## C4Cl3CoO4Si in R3
DD-RSH-CAM results
calculated minimum direct band gap: 7.702 eV

## Ag2O in Imma
AM05 results
ΔH_f: 0.03 eV/atom
measured: Ag2O (Pn-3m): formation enthalpy = -31 kJ/mol (298 K, Kubaschewski thermochemical tables)

## La2YIn3S6 in C2/m
DFT (PBEsol) results
calculated minimum direct band gap: 1.391 eV

## InSe in Pnnm
DFT (PBEsol) results
onset of the high-absorption region (α ≥ 10/μm): 1.455 eV
R at 589 nm: 45.52 %
refractive index at 589 nm: 4.657
imaginary part of the refractive index at 589 nm: 1.479
refractive index at 193 nm: 1.454
imaginary part of the refractive index at 193 nm: 2.276

## YHfPt2 in P4/mmm
MACE-MPA-0 (machine-learned potential) results
Hill shear modulus: 27.93 GPa
VRH Young's modulus: 77.76 GPa
elastic tensor component C11: 174.1 GPa
elastic tensor component C12: 111.7 GPa
elastic tensor component C13: 85.56 GPa
elastic tensor component C33: 170.4 GPa

## SnHg5S3TeSe2 in Cm
WC results
calculated bandgap: 0.00 eV

## V2NiAl2B2 in Cmmm
PBEsol+DMFT results
calculated bandgap: 0.00 eV

## Pb6SnSTe6 in R3m
PET-OMAD-S (machine-learned potential) results
elastic tensor component C44: 41.69 GPa
Poisson's ratio (Voigt–Reuss–Hill average): 0.286
longitudinal sound speed in the polycrystalline material: 2.944 km/s
S-wave velocity of the polycrystalline material: 1.612 km/s
Debye temperature from elastic constants: 168.7 K

## Li2ZnSnS4 in P-42c
WC results
calculated minimum direct band gap: 2.194 eV
measured: Li2ZnSnS4 (Pc): band gap = 2.87 eV (powder, diffuse reflectance)

## HfFeSi in P4/nmm
GAM results
remark: doubtful: it relaxed to a cell whose proportions differ from the given one's by over 8%
lowest optical-branch frequency at the BZ center (negative for an imaginary mode): 122.8 cm-1

## Mn4Ni5 in I4/mmm, +1.5% biaxial strain in the (001) plane
r2SCAN meta-GGA results
remark: not the ground state
average DOS within approximately ±0.2 eV of the Fermi level: 0.606 states/eV per atom
spin polarization around the Fermi energy: -46.26 %
maximum local spin moment: 3.746 μB

## KLaSe2 in R-3m
DFT (PBEsol) results
calculated bandgap: 2.17 eV

## Ti4CrN4 in I4/m, +3.6% biaxial strain in the (001) plane, other dimensions held
HISS results
average DOS within approximately ±0.2 eV of the Fermi level: 0.289 states/eV per atom
spin polarization around the Fermi energy: 13.09 %
maximum local spin moment: 3.038 μB
total energy per atom referenced to zero strain: 39.53 meV atom⁻¹
avg. in-plane stress (+ = tension): 15.67 GPa

## Sn4SeS3 in Pm
HSE06 hybrid DFT results
calculated bandgap: 0.66 eV
measured: SnS0.75Se0.25 (alloy, orthorhombic, Pnma): smallest direct gap = 1.2 eV (film, UV-Vis transmission)

## Cs2CaPbBr6 in Fm-3m
r2SCAN meta-GGA results
electron band mass: 0.46 m_0

## Sc5IrIn4 in P4/mmm, -0.5% biaxial strain in the (001) plane
r2SCAN meta-GGA results
cell parameter a: 3.196 Å
length of lattice vector c: 20.78 Å
crystal density: 6.856 g cm⁻³
mean distance to the closest neighbouring atom: 3.022 Å
shortest In–X distance (X in the first shell): 3.115 Å
largest In–ligand distance in the first coordination shell: 3.203 Å